First-principles data

PET-OMat-S (machine-learned potential) run on TiWRh4 (F-43m) (remark: without LO-TO splitting) finished: highest phonon wavenumber at q = 0 (without LO–TO splitting) = 365 cm-1
PBE run on face-centered cubic Pd finished: stiffness matrix element C44 = 63.09 GPa; vs experiment: C44 71.7 GPa (single crystal)
r2SCAN run on PdO (F-43m, No. 216) finished: mean atomic volume = 14.1 Å^3/atom; vs experiment: PdO (P42/mmc): volume 12.23 Å³/atom (diffraction)
vdW-DF-cx run on Sn2S3Se (P3m1) finished: calculated energy band gap = 0.62 eV
PBE run on Hf3MoN2 (Amm2), +3.6% uniaxial strain along [001] finished: electronic DOS in a window of about ±0.2 eV centered on the Fermi energy = 0.554 states/eV per atom, energy relative to the unstrained structure = 18.13 meV/atom, σ (uniaxial, tension positive) = 10.69 GPa
LDA run on SnWO5 (Amm2, No. 38), on the lattice of TiWO5 finished: electronic DOS in a window of about ±0.2 eV centered on the Fermi energy = 0.087 states/eV per atom
MACE-MPA-0 (machine-learned potential) run on Ge2Sn4S3Se3 (P2/m) finished: G_VRH = 23.21 GPa, E_Hill = 61.14 GPa, polycrystalline Poisson's ratio ν (Hill average) = 0.317, polycrystalline longitudinal sound velocity = 4.031 km/s, transverse wave speed cT in a polycrystalline solid = 2.086 km/s, Debye temperature (elastic) = 238.6 K
PBE run on AlBN2 (P-4m2), -1% biaxial strain in the (110) plane finished: hole conductivity effective mass (directional harmonic mean) = 0.703 m_0, energy relative to the unstrained structure = 2.414 meV/atom, avg. in-plane stress (+ = tension) = -4.646 GPa
LDA run on MgGeO2 (Cmc2_1, No. 36) finished: calculated smallest direct gap = 2.319 eV
SevenNet-l3i5 (machine-learned potential) run on SrLaSn2O6 (R32, No. 155) finished: mean atomic volume = 14.5 Å^3/atom
r2SCAN run on TiWAl6 (P4/mmm, No. 123) (remark: without LO-TO splitting) finished: highest phonon wavenumber at q = 0 (without LO–TO splitting) = 383 cm-1
PBE run on TiFe3 (P4/mmm) (remark: doubtful) finished: mean atomic volume = 12.3 Å^3/atom